First-principles data

PBEsol gives CaZn2Al2Ge2 (P-3m1) a resistivity at 300 K of 23.4 μΩ cm.

r2SCAN predicts that AlB4Tb (Pbam) has a resistivity at 300 K of 12.0 μΩ cm.

r2SCAN gives CN4Ti5 (I4/m) a resistivity at 300 K of 17.3 μΩ cm.

r2SCAN gives BeNi2Si (Fm-3m) a resistivity at 300 K of 7.9 μΩ cm.

r2SCAN predicts that InTaS2 (P-6m2) has a resistivity at 300 K of 43.9 μΩ cm.

PBEsol predicts that CN2Ti3 (Immm) has a resistivity at 300 K of 13.4 μΩ cm.

PBEsol predicts that CaLa2S2Si2 (R-3m) has a resistivity at 300 K of 31.4 μΩ cm.

PBEsol gives C3In2Ti5 (R-3m) a resistivity at 300 K of 13.5 μΩ cm.

r2SCAN gives B4V3 (Immm) a resistivity at 300 K of 10.2 μΩ cm.

r2SCAN predicts that Dy2Ge2In (P4/mbm) has a resistivity at 300 K of 52.2 μΩ cm.

r2SCAN gives Nb6RbS8 (P-6) a resistivity at 300 K of 184.0 μΩ cm.

As measured, B2V (P6/mmm) has a resistivity of 41 μΩ cm (295 K). PBEsol predicts that hexagonal B2V has a resistivity at 300 K of 7.4 μΩ cm.

r2SCAN predicts that B2Co2Dy (I4/mmm) has a resistivity at 300 K of 12.3 μΩ cm.

r2SCAN predicts that CsMoReTaTe3 (P21/m) has a resistivity at 300 K of 203.8 μΩ cm.

r2SCAN gives B8Os3W (P63/mmc) a resistivity at 300 K of 10.6 μΩ cm.

PBEsol predicts that C4MoTi3 (R-3m) has a resistivity at 300 K of 45.9 μΩ cm.